Simulation summary

formula & space group & case & functional & result & experiment \\
\hline
L12 Cu$_{3}$Ag & Pm$\bar{3}$m & -2% biaxial strain in the (001) plane & TPSS & density of states within about 0.2 eV of the Fermi level 0.273 states/eV per atom; energy relative to the unstrained cell 7.399 meV/atom; mean in-plane stress, positive in tension -3.660 GPa & - \\
TaNbP$_{2}$ & Imm2 & Imm2 order with 33% unlike pairs & GGA-PBEsol & energy relative to the Imm2 order with 17% unlike pairs -0.485 meV/atom & - \\
romarchite (SnO) & - & -2.25% biaxial strain in the (001) plane & PBE+D3(BJ) & lattice constant a 3.751 Å; lattice constant c 4.823 Å; density 6.592 g/cm³; mean distance to the nearest neighbour 2.220 Å; shortest distance from Sn to its first shell of neighbours 2.220 Å; longest distance from Sn to its first shell of neighbours 2.220 Å & unstrained SnO (black, litharge type, P4/nmm): a = 3.803, c = 4.838 Å; unstrained SnO (tetragonal, P4/nmm): density 6.446 g/cm³ (273 K) \\
Ag$_{6}$STeI$_{2}$ & C2 & -1.5% uniaxial strain along [001] & PBE0@PBE & calculated band gap 1.94 eV & - \\
Sb$_{2}$IrAlO$_{6}$ & Pmm2 & - & rev-vdW-DF2 & calculated band gap 0.00 eV & - \\
HfTiIr$_{2}$Si$_{4}$ & Pm & at 4.5 GPa & r²SCAN & volume 14.4 Å³/atom & - \\
TiNiAl & Amm2 & +3% uniaxial strain along [010] & LDA & lattice constant a 7.760 Å; lattice constant b 5.075 Å; lattice constant c 8.204 Å; density 5.491 g/cm³; mean distance to the nearest neighbour 2.445 Å; shortest distance from Ni to its first shell of neighbours 2.339 Å & - \\
NaFeAs$_{3}$O$_{9}$ & P$\bar{6}$c2 & - & PBE+U & magnetic moment 0.00 μB/atom & - \\
Cu2GaAlSe4 & I-4 & +3% uniaxial strain along [100] & GGA-PBEsol & calculated band gap 0.47 eV & unstrained CuAl0.5Ga0.5Se2 (alloy): band gap 2.21 eV (single crystal, 10 K, from A exciton series, wavelength-modulated reflectivity) \\
TaNb3Se8 & P2/m & +1.5% uniaxial strain along [100], other dimensions held & GGA-PBEsol & density of states within about 0.4 eV of the Fermi level 0.637 states/eV per atom & - \\
Ta$_{2}$O$_{5}$ & Cm & +1.5% shear strain between [100] and [010] & r²SCAN & hole mass (harmonic mean over directions) 2.240 m_e; energy relative to the unstrained cell 0.570 meV/atom; shear stress 0.935 GPa & - \\
B1 SrTe & - & -1.6% biaxial strain in the (001) plane & GGA-PBE & calculated band gap 1.98 eV & unstrained SrTe (Fm-3m): smallest direct gap 3.6 eV (optical spectroscopy) \\